Calculated properties

* YAl2BP4 (Imm2, No. 44): DFT (PBEsol) mean atomic volume 19.7 Å³ per atom
* MnRh (Pmma, No. 51): MS-B86bl (remark: not the ground state; doubtful) mean atomic volume 12.0 Å³ per atom [expt.: MnRh (Pm-3m): volume 14.20 Å³/atom (diffraction)]
* MnFeCo3Ni3 (P4mm, No. 99), biaxial ε_∥ = +3.6%, (001) plane: MEAM (force field) mean atomic volume 11.6 Å³ per atom
* Mg6MnO8 (Fm-3m), -1% uniaxial strain along [001]: BEEF-vdW mean atomic volume 10.1 Å³ per atom